According to PBE, CuAu-ordered GaAs0.5Sb0.5 (space group #115) (uniaxial [001] strain of +4.5%) has an a of 4.178 Å, a lattice constant c of 6.248 Å, a calculated density of 5.119 g/cm³, a nearest-neighbor distance averaged over all atoms of 2.579 Å, a minimum distance from Sb to its nearest neighbors of 2.671 Å and a maximum first-shell Sb–neighbour separation r_max of 2.671 Å. At the PBEsol level, ordered Sn0.25Ge0.75 (space group #115) shows an a of 4.163 Å, a lattice constant c of 5.913 Å, a calculated density of 5.454 g/cm³, a nearest-neighbor distance averaged over all atoms of 2.524 Å, a minimum distance from Sn to its nearest neighbors of 2.615 Å and a maximum first-shell Sn–neighbour separation r_max of 2.615 Å. According to PBEsol, CaCd2P2 (space group #164) (biaxial ε∥ = +2%, (0001) plane) has an a of 4.337 Å, a lattice constant c of 6.835 Å, a calculated density of 4.875 g/cm³, a nearest-neighbor distance averaged over all atoms of 2.707 Å, a minimum distance from Ca to its nearest neighbors of 2.988 Å and a maximum first-shell Ca–neighbour separation r_max of 2.988 Å. Experimentally, unstrained CaCd2P2 (CaAl2Si2 type, P-3m1) has a density of 4.87 g/cm³ (X-ray density, X-ray diffraction). Experimentally, unstrained CaCd2P2 (P-3m1) has a = 4.277, c = 7.031 Å (diffraction). According to PBEsol, Pb2ZrSnO6 (space group #99) (uniaxial [001] strain of -3.6%) has an a of 5.851 Å, a lattice constant c of 4.036 Å, a calculated density of 8.657 g/cm³, a nearest-neighbor distance averaged over all atoms of 2.132 Å, a minimum distance from Zr to its nearest neighbors of 1.963 Å and a maximum first-shell Zr–neighbour separation r_max of 2.091 Å.